compound  symmetry  functional  remark  formation energy [eV per atom]  measured
Zr2AlTlO6  Amm2  MACE-MPA-0 (machine-learned potential)  -  -2.7  -
AuK5PAs  P63mc  DFT (PBE)  doubtful: it includes the strain energy of another functional's geometry  -0.5  -
rutile germanium dioxide  P42/mnm  DFT (PBEsol)  doubtful  -1.8  formation enthalpy = -580.1 kJ/mol (298.15 K)
AuCs2SbCl6  P4/mmm  DFT (PBEsol)  -  -1.2  -
CoGe3Ni2Si3  I-4m2  PET-OMat-S (machine-learned potential)  -  -0.3  -
IrCu3N  Pm-3m  SevenNet-0 (machine-learned potential)  -  0.5  -
VTaCN  P-6  PET-OMat-S (machine-learned potential)  -  -0.6  -
LuLaCO  R3m  DFT (r2SCAN)  doubtful: it includes the strain energy of another functional's geometry  -1.8  -
NiCo2Sc2  Cmce  DFT (PBE)  -  -0.3  -
Ga3OsGd  Pm-3m  PBE+U  -  -0.5  -
Ir5NbTa2Ti2  P4/mmm  DFT (r2SCAN)  doubtful: it includes the strain energy of another functional's geometry  -0.7  -
Al2ScLaO6  R32  SevenNet-0+D3(BJ) (machine-learned potential)  -  -3.3  -
GaSc4YN6  Cmmm  DFT (r2SCAN)  -  -1.7  -
ZrHfGeN  R3m  PET-MAD-S 1.6 (machine-learned potential)  -  -1.3  -
MnPd  P-6m2  RPBE  not the ground state  -0.1  -
AlB3As4  Imm2  r2SCAN+D3(BJ)  -  0.1  -
NiCo2Si6  Cmmm  DFT (r2SCAN)  doubtful: it includes the strain energy of another functional's geometry  -0.4  -
Sb4GaVSe10  Cm  DFT (PBE)  -  -0.3  -
Co2Mo  Fd-3m  DFT (PBEsol)  -  0.0  -
VTa3O8  Cmmm  vdW-DF-C09  doubtful: it includes the strain energy of another functional's geometry  -2.9  -
Laves phase Bi2Cs  -  DFT-LDA  -  -0.4  -
CrLi5Ge2O8  C2  PBE+U  -  -2.3  -
GaIn2BiO6  R3  DFT (PBE)  -  -1.4  -
ordered Hf0.25Zr0.75O2  C222  DFT (PBE)  -  -3.5  -